Computed values

orthorhombic KYHf2O6 in Amm2
functional: mBJ
remark: doubtful
CBM effective mass: 1.56 m_0

ScYAl2O6 in R3
functional: MACE-MPA-0 (machine-learned potential)
compression modulus: 160 GPa

ZrGeTi2O8 in P3, at 8 GPa
functional: r2SCAN
atomic volume: 17.7 Å³/atom

hexagonal SnMoS4 in P-6m2, ε_[0001] = +4.5%, uniaxial
functional: LDA
strain energy: 4.015 meV/atom
longitudinal stress in uniaxial tension (+) or compression (−): 1.538 GPa

hexagonal Na3Sb
functional: r2SCAN
lattice constant a: 5.319 Å
c-axis lattice parameter: 9.476 Å
theoretical density: 2.728 g/cm³
mean nearest-neighbour distance: 3.111 Å
expt.: a = 5.366, c = 9.515 Å (hexagonal), density = 2.67 g/cm³ (hexagonal, calculated density)

cubic KBaZrNbO6 in F-43m
functional: MACE-MPA-0 (machine-learned potential)
ΔEf: -3.00 eV/atom

BaCa2Ti3O9 in Cmmm
functional: r2SCAN
theoretical density: 4.693 g/cm³
mean nearest-neighbour distance: 2.093 Å
lattice constant a: 5.537 Å
b: 16.54 Å
c-axis lattice parameter: 3.904 Å
⟨d⟩ from the Ca site to its 12 NNs: 2.740 Å

trigonal Li3LaPAs in P3m1
functional: SevenNet-0 (machine-learned potential)
ΔEf: -1.02 eV/atom

TiSe2, atomically thin sheet, -1.5% in-plane biaxial strain
functional: r2SCAN
N(E) within ~0.2 eV of EF: 0.222 states/eV per atom
strain energy: 5.853 meV/atom
mean in-plane stress (σxx + σyy)/2 (negative in compression): -1.443 N/m

L21 Ni2ZnGe, pressurized to 3 GPa
functional: PBE
remark: without LO-TO splitting
highest Γ-point phonon frequency: 214 cm^-1

KInCu2O4 in Amm2
functional: PBEsol
ΔEf: -0.82 eV/atom

PbSe, sheet, +2% biaxial strain in its plane
functional: HSE06
calculated band gap: 1.82 eV

monoclinic CeSnO4 in C2/c
functional: PBEsol
remark: doubtful
CBM effective mass: 7.78 m_0

PbBi2Te4, atomically thin sheet
functional: r2SCAN
mean nearest-neighbour distance: 3.142 Å
thickness d from the bottommost to the topmost atom: 11.36 Å
lattice constant a: 4.458 Å
⟨d⟩ from the Pb site to its 6 NNs: 3.241 Å

monoclinic CdNi3O4 in C2/m, applied [100]–[001] shear of +0.75%
functional: PBE
total magnetic moment per atom: 0.00 Bohr magnetons per atom

trigonal ordered In0.5Ga0.5Bi in P3m1
functional: PBEsol
lattice constant a: 4.601 Å
c-axis lattice parameter: 7.594 Å
theoretical density: 7.185 g/cm³
mean nearest-neighbour distance: 2.790 Å

La2Ag3Cu3Al4 in Amm2, +1.6% uniaxial strain along [010]
functional: r2SCAN
atomic volume: 18.7 Å³/atom

monoclinic Zn3STe2 in Cm
functional: PBE0@PBE
calculated band gap: 2.14 eV

orthorhombic CsSnBr2I in Amm2, ε_[001] = -1%, uniaxial
functional: rSCAN
calculated band gap: 0.19 eV
expt.: unstrained CsSnBr2I (alloy, Pm-3m): band gap = 1.62 eV (diffuse reflectance)

Ti2SeS in P-6m2
functional: PET-OMat-S (machine-learned potential)
remark: without LO-TO splitting
highest Γ-point phonon frequency: 328 cm^-1

hexagonal Pd2Ge in P63/mmc, pressurized to 12 GPa
functional: PBE
lattice constant a: 4.254 Å
c-axis lattice parameter: 5.486 Å
theoretical density: 11.03 g/cm³
mean nearest-neighbour distance: 2.552 Å
minimum first-shell coordination distance d_min of Pd: 2.456 Å
maximum first-shell Pd–neighbour separation r_max: 2.813 Å
expt.: Pd2Ge (Fe2P type, P-62m) at ambient pressure: density = 10.69 g/cm³ (X-ray density)

tetragonal HfSn3O8 in I-42m
functional: PBEsol
remark: without LO-TO splitting
highest Γ-point phonon frequency: 714 cm^-1

NaS2 in P-3m1
functional: RPBE+D3
N(E) within ~0.2 eV of EF: 1.033 states/eV per atom
mean carrier speed at the Fermi energy: 3.099 10⁵ m/s
energy per atom referenced to the I-42d structure: 935.4 meV/atom

BN in P63/mmc, +1.2% biaxial strain in the (0001) plane
functional: rVV10
strain energy: 8.377 meV/atom
avg. in-plane stress (+ = tension): 11.84 GPa

CrN in I4/mmm
functional: PBEsol
lattice constant a: 2.883 Å
c-axis lattice parameter: 4.058 Å
theoretical density: 6.500 g/cm³
mean nearest-neighbour distance: 2.029 Å
expt.: CrN (fcc, Fm-3m): density = 6.12 g/cm³

W3Hf5Si6Ge2 in Pmm2, +2.4% uniaxial strain along [010]
functional: PET-OMAD-S (machine-learned potential)
atomic volume: 16.6 Å³/atom

trigonal ordered Sn0.125Si0.875C in P3m1, applied [11-20]–[0001] shear of +6.75%
functional: GFN1-xTB (tight binding)
directional harmonic mean hole mass ⟨1/mh*⟩⁻¹: 1.448 m_0
strain energy: 16.13 meV/atom
shear stress: 6.643 GPa

orthorhombic ordered W0.75Mo0.25SSe in Pmm2, pressurized to 1 GPa
functional: WC
calculated band gap: 0.71 eV

NiAs-type CrSe, applied [1-100]–[0001] shear of +1.8%
functional: PBEsol
remark: not the ground state
total magnetic moment per atom: 1.95 Bohr magnetons per atom

AlB2N3 in Cm, at 2 GPa
functional: rev-vdW-DF2
CBM effective mass: 0.89 m_0

orthorhombic TiTaSiGe in Pmm2
functional: r2SCAN
N(E) within ~0.2 eV of EF: 0.480 states/eV per atom

rhombohedral MgLa2WO6 in R-3, +3.6% equibiaxial strain in (11-20)
functional: PET-OMat-S (machine-learned potential)
strain energy: 6.652 meV/atom
avg. in-plane stress (+ = tension): 4.215 GPa